rhombohedral Ba3SiS4O (space group R3m) by SevenNet-0+D3(BJ) (machine-learned potential) → highest Γ-point phonon frequency of the simulation cell 862.3 1/cm, ΔE_mix vs. P-43m Ba3SiO5 and P-43m Ba3SiS5 -31.50 meV/atom
GaV2C MAX phase by MVS → DOS within ~0.4 eV of E_F 0.531 states/eV per atom
monoclinic NbAlSrO5 (space group C2/c), titanium incorporated on the niobium sublattice (Ti_Nb), 1 out of 4 by DFT-r2SCAN → total magnetic moment per cell 1 μ_B, maximum site-projected spin moment 0.184 μ_B
monoclinic Tl2NaKO2 (space group Cm) by HISS → electron effective mass m* 0.42 m₀
rhombohedral InNa3Cl6 (space group R-3), selenium incorporated on the chlorine sublattice (Se_Cl), 1 out of 18 by DFT (LDA) → total magnetic moment per cell 1 μ_B, maximum site-projected spin moment 0.836 μ_B
BaVS3 (space group C2221), (110) surface, 11.4 Å film by DFT-PBEsol → vacuum work function 3.44 eV
MgO2 (space group Pa-3), Ru substituting for Mg, 1 in 8 by revTPSS (remark: doubtful: it includes the strain energy of another functional's geometry) → ΔE_sub 4.49 eV
Sn3GeS4Se4, neutral vacancy on the selenium sublattice (V_Se) (site 1 of 4) in a sheet, supercell size: 36 atoms by vdW-DF-C09 → calculated largest eigenvalue gap in the neighborhood of the Fermi level 0.527 eV, calculated gap between the highest occupied and lowest unoccupied levels 0.527 eV
tetragonal MgF2, oxygen incorporated on the fluorine sublattice (O_F), 3.12% O doping by DFT-HSE06 → calculated largest eigenvalue gap in the neighborhood of the Fermi level 4.440 eV, calculated gap between the highest occupied and lowest unoccupied levels 4.440 eV, total magnetic moment per cell 1 μ_B, maximum site-projected spin moment 0.812 μ_B [measured: undoped MgF2 (P42/mnm): band gap = 12.4 eV (reflectance)]
hexagonal PdMg3 (space group P63/mmc), (11-20) surface plane, t_film = 11.5 Å by DFT-PBEsol → vacuum work function 3.87 eV
tetragonal AlHf2 (space group I4/mcm) by DFT-HSE06 → calculated band gap E_g 0.00 eV
rhombohedral Al3InP2As2 (space group R3m), (11-20) surface plane, t_film = 10.0 Å by rev-vdW-DF2 → VBM depth below vacuum 5.42 eV
monoclinic RuCaSr2O6 (space group P21/c) by r2SCAN+D3(BJ) → DOS within ~0.4 eV of E_F 0.330 states/eV per atom, spin polarisation in the vicinity of the Fermi level 98.61 %, maximum site-projected spin moment 1.229 μ_B
tetragonal Cu3AsSe4 (space group I-42m) by r2SCAN+SOC → DOS within ~0.4 eV of E_F 0.337 states/eV per atom
Al2Ir6B, (111)-oriented slab, ~9 Å thick, indexed on the ordered crystal's axes by MS-PBEl → vacuum work function 5.41 eV
rhombohedral Sn6AuNi3 (space group R-3m) by DFT-r2SCAN → calculated band gap E_g 0.00 eV
In2Ga4PSb5 (space group P3m1), Sn substituting for Sb (site 1 of 5), 1 in 20 by DFT-HSE06 (remark: doubtful) → total magnetic moment per cell 0.499 μ_B, maximum site-projected spin moment 0.061 μ_B
tetragonal Zn5La4Ca (space group P4/mmm), (110) surface plane, t_film = 10.4 Å by DFT-HSE06 → calculated band gap E_g 0.00 eV
rhombohedral KIO3 (space group R3), chlorine incorporated on the oxygen sublattice (Cl_O) (site 2 of 4), 1 out of 24 by rMGGAC → calculated gap between the highest occupied and lowest unoccupied levels 0.000 eV
Ca4MgAg (space group P4/mmm) by GAM (remark: doubtful: it includes the strain energy of another functional's geometry) → E_form -0.04 eV/atom
monoclinic AlV8Ge2 (space group C2/m), (001) surface plane, t_film = 5.6 Å by DFT-r2SCAN → average distance from each atom to its closest neighbor 2.473 Å, film thickness t from the outermost nuclear positions 4.879 Å, shortest nearest-neighbor distance 2.394 Å
trigonal Hf5S2Se6Te2 (space group P3m1), neutral vacancy on the tellurium sublattice (V_Te) (site 2 of 2), vs. pure elements, 45 atoms/cell by rVV10 → E_form 2.51 eV
H3SeBr (space group R3m) by HSE06+D3 → elastic constant C44 9.73 GPa, Poisson's ratio from the Hill-averaged bulk and shear moduli 0.272
Ce4Pd8CuPtGa6 (space group I-42m) by DFT-PBEsol → E_form -0.68 eV/atom